[SevenNet-l3i5 (machine-learned potential)] ordered In0.2Ga0.8Sb [I-4m2, No. 119]: bulk modulus B0 = 26 GPa
[r²SCAN] Ba3SrTa2O9 [P-3m1, No. 164], -2% biaxial strain in the (0001) plane: (0001) out-of-plane strain = 2.564 %
[PBEsol] Al3P2As [I-4m2, No. 119], +1.5% biaxial strain in the (001) plane: average volume per atom = 21.6 Å³/atom
[r²SCAN] H2P2ZrO6 [P-3m1, No. 164]: computed minimum direct energy gap = 4.965 eV
[PET-OMat-S+D3(BJ) (machine-learned potential)] Nowotny–Juza LiZnAs: G_Hill = 49.54 GPa, Young's modulus (Voigt–Reuss–Hill average) = 115.1 GPa, elastic constant C11 = 112.8 GPa, elastic constant C12 = 28.70 GPa, elastic constant C44 = 55.26 GPa, νH = 0.162
[HSE06] V4SnC2Se [P-6m2]: computed band-gap energy = 0.00 eV
[r2SCAN+D3(BJ)-ATM] Cs2CdTe2 [Ibam]: harmonic mean of the directional hole effective masses = 1.457 m_e
[LDA] PbCdSn2Te3Se [Pmmm, No. 47]: maximum phonon frequency at Γ (simulation cell) = 121.4 1/cm
[PET-MAD-S 1.6 (machine-learned potential)] CdGaSn2 [P4/mmm, No. 123]: softest optical mode frequency at q = 0 (negative if unstable) = 20.34 1/cm
[HSE06] PbI2 [Pnma, No. 62]: computed minimum direct energy gap = 3.222 eV; vs lab value: PbI2 (P-3m1): band gap 2.32 eV (298 K, direct)
[HISS] Pt3Ag [I4/mmm, No. 139]: average volume per atom = 15.5 Å³/atom; vs lab value: Pt3Ag (Pm-3m): volume 14.83 Å³/atom (diffraction)
[TPSS] ordered Sn0.25Ge0.125Si0.625 [P3m1, No. 156], -0.8% biaxial strain in the (0001) plane: density of states N(E) averaged over approximately EF ± 0.2 eV = 0.093 states/eV per atom, strain energy per atom = 1.609 meV atom⁻¹, average in-plane normal stress (+ tensile, − compressive) = -1.267 GPa